Simulation summary

3R-InCuO2 by PBEsol (remark: doubtful: two programs disagree under PBEsol) → mean κ_lat (T = 300 K) 26.40 W/(m K), basal-plane (⊥ c) lattice thermal conductivity at T = 300 K 23.36 W/(m K), c-axis component of the lattice thermal conductivity tensor at 300 K 32.48 W/(m K), directionally averaged lattice thermal conductivity at 300 K without isotope scattering 26.96 W/(m K)
ordered Zn0.5Hg0.5Se in P-4m2, no. 115 by PET-MAD-S 1.6+D3(BJ) (machine-learned potential) → mean κ_lat (T = 300 K) 1.504 W/(m K), basal-plane (⊥ c) lattice thermal conductivity at T = 300 K 1.788 W/(m K), c-axis component of the lattice thermal conductivity tensor at 300 K 0.937 W/(m K), directionally averaged lattice thermal conductivity at 300 K without isotope scattering 1.516 W/(m K)
B3 beryllium sulfide, (110) in-plane biaxial strain of -2% by PET-OMat-S (machine-learned potential) → mean κ_lat (T = 300 K) 200.4 W/(m K), directionally averaged lattice thermal conductivity at 300 K without isotope scattering 220.6 W/(m K)
zinc telluride in F-43m, no. 216 by PET-OMat-S (machine-learned potential) → mean κ_lat (T = 300 K) 13.63 W/(m K), directionally averaged lattice thermal conductivity at 300 K without isotope scattering 14.04 W/(m K) [measured: thermal conductivity = 0.18 W/(cm K), or 18 W/(m K) (300 K, lattice part)]
ordered MgS0.25Se0.75 in Pm-3m, no. 221 by PBEsol (remark: doubtful: the k-mesh, or the interpolation on it, may be too coarse) → mean κ_lat (T = 300 K) 8.861 W/(m K), directionally averaged lattice thermal conductivity at 300 K without isotope scattering 9.021 W/(m K)
Cu2ZnSnSe4 in I-42m by PBEsol (remark: doubtful) → mean κ_lat (T = 300 K) 7.567 W/(m K), basal-plane (⊥ c) lattice thermal conductivity at T = 300 K 7.827 W/(m K), c-axis component of the lattice thermal conductivity tensor at 300 K 7.045 W/(m K), directionally averaged lattice thermal conductivity at 300 K without isotope scattering 7.678 W/(m K) [measured: thermal conductivity = 3.2 W/(m K) (stannite, 298 K)]
Mg2TeSe in Pmc21 by PET-OMat-S (machine-learned potential) → mean κ_lat (T = 300 K) 8.395 W/(m K), directionally averaged lattice thermal conductivity at 300 K without isotope scattering 8.745 W/(m K)
ordered In0.6Al0.4P0.6Sb0.4 in R3m, no. 160 by PBEsol (remark: doubtful: two programs disagree under PBEsol) → mean κ_lat (T = 300 K) 8.360 W/(m K), basal-plane (⊥ c) lattice thermal conductivity at T = 300 K 10.76 W/(m K), c-axis component of the lattice thermal conductivity tensor at 300 K 3.567 W/(m K), directionally averaged lattice thermal conductivity at 300 K without isotope scattering 8.396 W/(m K)
GaAlO3 in R3m, at 0.5 GPa by PET-MAD-S 1.6+D3(BJ) (machine-learned potential) → mean κ_lat (T = 300 K) 5.277 W/(m K), basal-plane (⊥ c) lattice thermal conductivity at T = 300 K 6.138 W/(m K), c-axis component of the lattice thermal conductivity tensor at 300 K 3.555 W/(m K), directionally averaged lattice thermal conductivity at 300 K without isotope scattering 5.289 W/(m K)
LiAlSe2 in P-3m1 by r2SCAN → mean κ_lat (T = 300 K) 3.441 W/(m K), basal-plane (⊥ c) lattice thermal conductivity at T = 300 K 4.326 W/(m K), c-axis component of the lattice thermal conductivity tensor at 300 K 1.670 W/(m K), directionally averaged lattice thermal conductivity at 300 K without isotope scattering 3.510 W/(m K)
BeO in F-43m, at 8 GPa by PBEsol → mean κ_lat (T = 300 K) 485.1 W/(m K), directionally averaged lattice thermal conductivity at 300 K without isotope scattering 496.5 W/(m K) [measured: BeO (wurtzite, P63mc) at ambient pressure: thermal conductivity = 260 W/(m K)]
MgZrN2 in R-3m by PET-OMat-S (machine-learned potential) → mean κ_lat (T = 300 K) 14.16 W/(m K), basal-plane (⊥ c) lattice thermal conductivity at T = 300 K 15.77 W/(m K), c-axis component of the lattice thermal conductivity tensor at 300 K 10.94 W/(m K), directionally averaged lattice thermal conductivity at 300 K without isotope scattering 14.58 W/(m K)
Sn2GeSTe2 in P3m1, no. 156, under an applied pressure of 4 GPa by r2SCAN (remark: doubtful) → mean κ_lat (T = 300 K) 1.206 W/(m K), basal-plane (⊥ c) lattice thermal conductivity at T = 300 K 1.221 W/(m K), c-axis component of the lattice thermal conductivity tensor at 300 K 1.175 W/(m K), directionally averaged lattice thermal conductivity at 300 K without isotope scattering 1.210 W/(m K)
r-boron nitride, under an applied pressure of 4.5 GPa by rev-vdW-DF2 (remark: doubtful: two programs disagree under rev-vdW-DF2) → mean κ_lat (T = 300 K) 359.5 W/(m K) [measured: BN (cubic, F-43m) at ambient pressure: thermal conductivity = 740 W/(m K) (296 K)]
MgP4 in P21/c by PET-MAD-S 1.6 (machine-learned potential) → mean κ_lat (T = 300 K) 7.878 W/(m K), directionally averaged lattice thermal conductivity at 300 K without isotope scattering 7.951 W/(m K)
c-silicon by PET-OMat-S (machine-learned potential) → mean κ_lat (T = 300 K) 150.9 W/(m K), directionally averaged lattice thermal conductivity at 300 K without isotope scattering 160.0 W/(m K) [measured: thermal conductivity = 156 W/(m K) (300 K, bulk)]
2H-tungsten disulfide in P63/mmc, no. 194, under uniaxial strain of +2.25% in the [11-20] direction by PET-OMat-S+D3(BJ) (machine-learned potential) → mean κ_lat (T = 300 K) 119.6 W/(m K), basal-plane (⊥ c) lattice thermal conductivity at T = 300 K 178.1 W/(m K), c-axis component of the lattice thermal conductivity tensor at 300 K 2.583 W/(m K), directionally averaged lattice thermal conductivity at 300 K without isotope scattering 162.2 W/(m K) [measured: unstrained WS2 (P63/mmc): thermal conductivity = 53 W/(m K) (bilayer), thermal conductivity = 124 W/(m K) (in the basal plane, 295 K), thermal conductivity = 1.7 W/(m K) (along c, 295 K)]
magnesium sulfide in P42/mnm, no. 136 by r2SCAN → mean κ_lat (T = 300 K) 20.14 W/(m K), basal-plane (⊥ c) lattice thermal conductivity at T = 300 K 17.80 W/(m K), c-axis component of the lattice thermal conductivity tensor at 300 K 24.84 W/(m K), directionally averaged lattice thermal conductivity at 300 K without isotope scattering 20.86 W/(m K)
AlB4N5 in Imm2, at 3 GPa by PET-OMat-S (machine-learned potential) → mean κ_lat (T = 300 K) 160.3 W/(m K), directionally averaged lattice thermal conductivity at 300 K without isotope scattering 180.2 W/(m K)
ZnAl2Te4 in P-42m by PET-MAD-S 1.6 (machine-learned potential) → mean κ_lat (T = 300 K) 8.168 W/(m K), basal-plane (⊥ c) lattice thermal conductivity at T = 300 K 8.847 W/(m K), c-axis component of the lattice thermal conductivity tensor at 300 K 6.810 W/(m K), directionally averaged lattice thermal conductivity at 300 K without isotope scattering 8.513 W/(m K)
ordered Cd0.25Hg0.75S in P-43m, no. 215 by PET-OMat-S (machine-learned potential) → mean κ_lat (T = 300 K) 1.150 W/(m K), directionally averaged lattice thermal conductivity at 300 K without isotope scattering 1.155 W/(m K)
cadmium tin arsenide in P-4m2, no. 115 by PET-OMat-S (machine-learned potential) → mean κ_lat (T = 300 K) 7.500 W/(m K), basal-plane (⊥ c) lattice thermal conductivity at T = 300 K 7.866 W/(m K), c-axis component of the lattice thermal conductivity tensor at 300 K 6.767 W/(m K), directionally averaged lattice thermal conductivity at 300 K without isotope scattering 7.667 W/(m K) [measured: CdSnAs2 (I-42d): thermal conductivity = 4 W/(m K) (298 K); CdSnAs2 (chalcopyrite, I-42d): thermal conductivity = 4 W/(m K) (300 K)]
zinc oxide in F-43m, no. 216 by PET-MAD-S 1.6 (machine-learned potential) → mean κ_lat (T = 300 K) 63.90 W/(m K), directionally averaged lattice thermal conductivity at 300 K without isotope scattering 72.22 W/(m K) [measured: ZnO (wurtzite, P63mc): thermal conductivity = 0.54 W/(cm K) (approximate value)]
Bi2Se3 in P21/m by PET-OMAD-S (machine-learned potential) → mean κ_lat (T = 300 K) 1.577 W/(m K), directionally averaged lattice thermal conductivity at 300 K without isotope scattering 1.582 W/(m K) [measured: Bi2Se3 (tetradymite, R-3m): thermal conductivity = 2.4 W/(m K) (300 K)]
beta-gallium oxide, under uniaxial strain of -2% in the [010] direction by PET-MAD-S 1.6 (machine-learned potential) → mean κ_lat (T = 300 K) 19.97 W/(m K), directionally averaged lattice thermal conductivity at 300 K without isotope scattering 20.21 W/(m K) [measured: unstrained Ga2O3 (β, C2/m): thermal conductivity = 21 W/(m K)]
GeSi2N4 in Fd-3m, no. 227 by PET-OMat-S (machine-learned potential) → mean κ_lat (T = 300 K) 72.81 W/(m K), directionally averaged lattice thermal conductivity at 300 K without isotope scattering 80.02 W/(m K)
Li2O in Fm-3m by PET-OMAD-S (machine-learned potential) → mean κ_lat (T = 300 K) 18.74 W/(m K), directionally averaged lattice thermal conductivity at 300 K without isotope scattering 19.30 W/(m K)
Ga3AsSb2 in Cmc21 by PET-OMat-S (machine-learned potential) → mean κ_lat (T = 300 K) 13.17 W/(m K), directionally averaged lattice thermal conductivity at 300 K without isotope scattering 13.34 W/(m K)
Ga3PSb2 in P3m1, no. 156 by PET-OMAD-S (machine-learned potential) (remark: metallic, and in good metals electrons carry most of the heat; the lattice part leaves out scattering by electrons, so may be too high) → mean κ_lat (T = 300 K) 13.56 W/(m K), basal-plane (⊥ c) lattice thermal conductivity at T = 300 K 14.23 W/(m K), c-axis component of the lattice thermal conductivity tensor at 300 K 12.23 W/(m K), directionally averaged lattice thermal conductivity at 300 K without isotope scattering 13.77 W/(m K)
Ga2AlP3 in I-4m2, no. 119, under an applied pressure of 6 GPa by PET-OMat-S+D3(BJ) (machine-learned potential) → mean κ_lat (T = 300 K) 46.58 W/(m K), basal-plane (⊥ c) lattice thermal conductivity at T = 300 K 50.49 W/(m K), directionally averaged lattice thermal conductivity at 300 K without isotope scattering 47.97 W/(m K)
AgAuAl2O4 in P-6m2, no. 187, under an applied pressure of 5 GPa by PET-MAD-S 1.6 (machine-learned potential) → mean κ_lat (T = 300 K) 46.91 W/(m K), basal-plane (⊥ c) lattice thermal conductivity at T = 300 K 55.28 W/(m K), c-axis component of the lattice thermal conductivity tensor at 300 K 30.15 W/(m K), directionally averaged lattice thermal conductivity at 300 K without isotope scattering 47.30 W/(m K)
BaScTe2F in P4/mmm, no. 123 by PBEsol (remark: doubtful) → mean κ_lat (T = 300 K) 5.220 W/(m K), basal-plane (⊥ c) lattice thermal conductivity at T = 300 K 3.946 W/(m K), directionally averaged lattice thermal conductivity at 300 K without isotope scattering 5.267 W/(m K)